Ca3GeO (space group Pm-3m), on the lattice of Ca3PbO; revPBE+D3(BJ); lowest zone-center optical phonon frequency (negative if imaginary) 92.48 cm^-1
YLuTa2O8 (space group P2); GGA-PBE; ΔHf -3.3 eV per atom
Ta3Mo2CrN6 (space group P3m1), +0.5% biaxial strain in the (0001) plane; MACE-MPA-0 (machine-learned potential); ΔE vs. the undeformed cell 0.993 meV per atom; mean biaxial stress (tension positive) 3.090 GPa
CuAsTe (space group Pnma); DFT-LDA; ΔHf 0.0 eV per atom
NaIn3 (space group Pm-3m), on the lattice of NaPb3; WC+SOC (remark: doubtful: the k-mesh, or the interpolation on it, may be too coarse); density of states within about 0.2 eV of the Fermi energy 0.537 states/eV per atom
BaGd (space group Pm-3m); SevenNet-0 (machine-learned potential); volume 46 Å^3/atom
MgSc2SiO6 (space group P-6m2); GW (G₀W₀@PBE); theoretical energy band gap 3.7 eV
InAlPSb (space group Pmm2), +2.4% uniaxial strain along [001], other dimensions held; HSE06@PBE; theoretical energy band gap 0.7 eV
B2 CoFe, -1.2% biaxial strain in the (001) plane; PET-OMat-S (machine-learned potential); ΔE vs. the undeformed cell 1.922 meV per atom; mean biaxial stress (tension positive) -2.203 GPa
W3MoO8 (space group P-6m2); r2SCAN+rVV10; ΔHf -2.1 eV per atom
B2 cobalt aluminide, at 10 GPa; r²SCAN; cell parameter a 2.779 Å; crystal density 6.650 g/cm³; mean nearest-neighbor separation 2.406 Å; shortest Al–X distance (X in the first shell) 2.406 Å; longest Al bond length in the first coordination shell 2.406 Å; relative volume variation -4.453 % [experiment: CoAl (CsCl type, Pm-3m) at ambient pressure: a = 2.86 Å; CoAl (Pm-3m) at ambient pressure: density 6.07 g/cm³ (pycnometric)]
Ca3MnO4 (space group C2/m); r²SCAN; maximum site-projected spin moment 4.515 Bohr magnetons
LaIn2N3 (space group P-3m1); PET-OMat-S (machine-learned potential); bulk modulus K 140 GPa
ZnSnF6 (space group Pm), -4.5% biaxial strain in the (100) plane, other dimensions held; r2SCAN+rVV10; theoretical direct band gap 3.276 eV
wurtzite GaP (space group P63mc); GFN1-xTB (tight binding); lowest zone-center optical phonon frequency (negative if imaginary) 71.97 cm^-1
KBe2BO3F2 (space group R32), +0.8% uniaxial strain along [11-20]; GGA-PBEsol; volume 12 Å^3/atom [experiment: unstrained KBe2BO3F2 (R32): volume 11.78 Å³/atom (diffraction)]
PbBi2SnO6 (space group R32); MACE-MPA-0 (machine-learned potential); volume 18 Å^3/atom
AlBN2 (space group R3m), -0.5% uniaxial strain along [0001]; DFT-LDA; electron effective mass 0.41 m_e
BaSnZr2O6 (space group P4/mmm), on the lattice of PbSnZr2O6; HSE06@PBE; theoretical direct band gap 4.295 eV
NaBiTe2 (space group I41/amd), +6.75% shear strain between [110] and [001]; GLLB-SC (remark: doubtful: the cells may differ in a second way, such as a distortion that only some of them made, so their differences needn't come from the stated change); theoretical energy band gap 1.3 eV
Ca2NbSnO6 (space group P4/mmm); DFT-LDA; ΔHf -2.9 eV per atom
zinc-blende boron nitride, at 3 GPa; WC; volume 6 Å^3/atom [experiment: BN (F-43m) at ambient pressure: volume 5.91 Å³/atom (diffraction)]
demicheleite-(Br) (bismuth sulfobromide); PBE+D3(BJ); volume 27 Å^3/atom [experiment: volume 26.00 Å³/atom (diffraction)]
MgSnZn2O4 (space group P-42m); GGA-PBE (remark: doubtful); orientationally averaged effective hole mass (harmonic average) 1.730 m_e
In4GaPAs4 (space group I4mm), -3% uniaxial strain along [100]; GGA-PBE; unit-cell parameter c 28.29 Å; crystal density 6.404 g/cm³; mean nearest-neighbor separation 2.737 Å; shortest P–X distance (X in the first shell) 2.529 Å; longest P bond length in the first coordination shell 2.868 Å; avg. transverse strain εT 1.114 %
zinc-blende indium phosphide (space group F-43m), +1.5% biaxial strain in the (001) plane; PBE+D3(BJ); volume 26 Å^3/atom [experiment: unstrained InP (F-43m): volume 25.03 Å³/atom (diffraction)]
Bi2RuFeO6 (space group R3), +2% biaxial strain in the (0001) plane, other dimensions held; GGA-PBE (remark: doubtful: the average over energy may be far from the value at the Fermi level itself, and can even change the other way); density of states within about 0.2 eV of the Fermi energy 0.664 states/eV per atom
ZrSi5N8 (space group I-4), +0.8% uniaxial strain along [100]; GGA-PBE; ΔE vs. the undeformed cell -0.250 meV per atom; uniaxial tensile stress (negative in compression) -0.660 GPa
GeSi2O6 (space group C222), at 12 GPa; r2SCAN+rVV10; theoretical energy band gap 5.0 eV
beta-tin (space group I41/amd), +2% biaxial strain in the (001) plane; r²SCAN; density of states within about 0.2 eV of the Fermi energy 0.478 states/eV per atom; mean Fermi speed 12.90 10⁵ m/s
Mg2ZnO3 (space group P-6m2), +2.4% uniaxial strain along [1-100], other dimensions held; GGA-PBE; εs 10
cubic cesium hexabromostannate; revPBE; VRH Poisson's ratio 0.274; isotropic aggregate VP 1.519 km s⁻¹; transverse sound velocity vt of the polycrystalline aggregate 0.848 km s⁻¹; ΘD (elastic) 78.79 K